DFT results

Formula  Symmetry  Case  Method  Remark  Top optical phonon [cm⁻¹]  experiment
Al4PAs3  P-4m2  +3% biaxial strain in the (001) plane  r²SCAN  without LO-TO splitting  415  -
rutile MgF2  P42/mnm  -  GGA-PBEsol  without LO-TO splitting  507  highest zone-centre phonon 515 cm⁻¹ (polarized Raman scattering at room temperature)
SnCGeSi5  Pmm2  +2.25% shear strain between [001] and [010]  HSE06  without LO-TO splitting  692  -
O4SiZr  F-43m  -  r²SCAN  without LO-TO splitting  1071  O4SiZr (zircon, tetragonal, I41/amd): highest zone-centre phonon 1008 cm⁻¹ (Raman spectroscopy)
AuGa5Te8  P-42m  -  r²SCAN  without LO-TO splitting  233  -
AsCa2K2P  P4mm  -  GGA-PBEsol  without LO-TO splitting  244  -
Co3Si  Fm-3m  -  GGA-PBEsol  without LO-TO splitting  326  -
Co2P2Ti  P-3m1  -  GGA-PBEsol  without LO-TO splitting  434  -